First-principles data

VCrF₆ in R3̄ was studied in PBEsol, where its formation energy equals -2.7 eV per atom.
A (11-20) film of LiGaS₂ (lithium thiogallate) (about 8 Å thick (on the ordered crystal's own axes), with Te for the outermost S) was studied in PBE0@PBE, where its computed direct band gap equals 3.395 eV.
Within SevenNet-l3i5 (machine-learned potential), CaCdF4 in C2/m (remark: without LO-TO splitting) is found to have a maximum zone-center phonon frequency (no LO-TO splitting) of 357 cm-1.
Within PBEsol, the (112̄0) face of VNbC₂ in P6̄m2 (4.5 Å film) is found to have a mean distance to the closest neighbouring atom of 1.872 Å, a z_max − z_min of the slab's atomic positions of 3.331 Å and a shortest interatomic distance of 1.493 Å.
Within PBE, C15 ZrMo2 in Fd-3m is found to have a unit-cell parameter a of 7.604 Å. Experiment gives ZrMo2 (Fd-3m) a = 7.59 Å (MgCu2 type, as-cast alloy).
A neutral Ba self-interstitial (Baᵢ) in NaLiBa₆N₂ in P6̄m2 (30-atom cell, from the pure elements) was studied in SevenNet-l3i5 (machine-learned potential), where its energy of formation equals 0.7 eV.
The (10-11) surface of alpha-MoB2 in P6/mmm (6.1 Å film) was studied in r2SCAN, where its computed bandgap equals 0.0 eV. When bulk MoB2 (hexagonal, P6/mmm) is measured, the band gap is 0 eV (metallic, no gap).
The (112̄0) face of NaLaOSe in R3m (10.0 Å film) was studied in HSE06@PBE, where its E_vac − E_CBM equals 2.2 eV.
BaSrTi₂O₆ (BST50) in Cm was studied in MACE-MPA-0 (machine-learned potential), where its formation energy equals -3.3 eV per atom.
Ge on the Si site (Ge_Si) (site 2 of 3) in Si₅C in I4̄m2 (1 in 45) was studied in PBEsol, where its substitution energy E_sub equals 0.2 eV.
Within r2SCAN, Nb on the Hf site (Nb_Hf) (site 2 of 2) in Hf₂Zr₃TaN₆ in P3m1 (16.7% Nb) is found to have a unit-cell parameter a of 3.116 Å, a c of 16.49 Å, a ⟨dNN⟩ (dopant site, 6-fold coordination) of 2.248 Å and a per-atom volume change ΔV/V0 of -0.433 %.
Within revPBE, the (010) surface of TaNbAsP in Imm2 (3.4 Å film) is found to have an E_vac − E_CBM of 4.7 eV.
Within PBE, a neutral Os interstitial in CsOs2O6 in I41/amd (36-atom cell, from the pure elements) (remark: doubtful: it includes the strain energy of another functional's geometry) is found to have an energy of formation of 4.3 eV.
The (110) face of NbP (niobium phosphide) in I4₁md (5.9 Å film) was studied in MS2, where its computed bandgap equals 0.0 eV. In the lab, bulk NbP (I41md) shows a band gap of 0 eV (a metal, no gap).
The (100) surface of TiNbP2 in Imm2 (6.6 Å film) was studied in PBEsol, where its computed bandgap equals 0.0 eV.
Within PBEsol, the (100) surface of RuCoGeSi in P21 (4.6 Å film) is found to have a mean density of states in a window of roughly ±0.2 eV centred on EF of 0.958 states/eV per atom, a spin polarisation of the electronic states near the Fermi level of -23.85 % and a maximum local spin moment of 0.497 Bohr magnetons.
Within PBEsol, Li₄Hf₂MoWO₁₂ in C2 (remark: doubtful: it includes the strain energy of another functional's geometry) is found to have a formation energy of -2.5 eV per atom.
The (110) face of CsCl-type nickel monoaluminide (12.3 Å film) was studied in PBE, where its mean distance to the closest neighbouring atom equals 2.472 Å, its z_max − z_min of the slab's atomic positions equals 10.39 Å and its shortest interatomic distance equals 2.416 Å.
Na4Mg4Sb3P in Cm was studied in MACE-MPA-0 (machine-learned potential), where its atomic volume equals 31 Å3/atom.
Within LDA, Sb on the Si site (Sb_Si) (site 2 of 5) in ordered Ge₀.₃₇₅Si₀.₆₂₅ in R3m (1 in 20) (remark: doubtful: it includes the strain energy of another functional's geometry) is found to have a substitution energy E_sub of 0.8 eV.
The (311) face of Ag (silver) (12.5 Å film) was studied in BLYP, where its surface energy per unit area equals 0.6 J/m^2. When Ag (Fm-3m) is measured, the mean surface energy is 1.14 J/m² (crystal-vapour).
Within SCAN, rock-salt NaCl in Fm-3m (remark: doubtful: it includes the strain energy of another functional's geometry) is found to have a formation energy of -2.1 eV per atom. Measurements on NaCl (Fm-3m) find a formation enthalpy of -411.15 kJ/mol (halite, 298 K).
Within PBEsol, a neutral Al antisite on the P site (Al_P) (next to 1 B) in Al₆GaBP₈ in I4̄m2 (32-atom cell) (remark: doubtful) is found to have a total spin moment per cell of 0.444 Bohr magnetons and a maximum local spin moment of 0.031 Bohr magnetons.
In on the Sn site (In_Sn) in SnSi₅ in P2/m (1 in 4) was studied in PBE, where its computed electronic gap between occupied and empty levels equals 0.000 eV.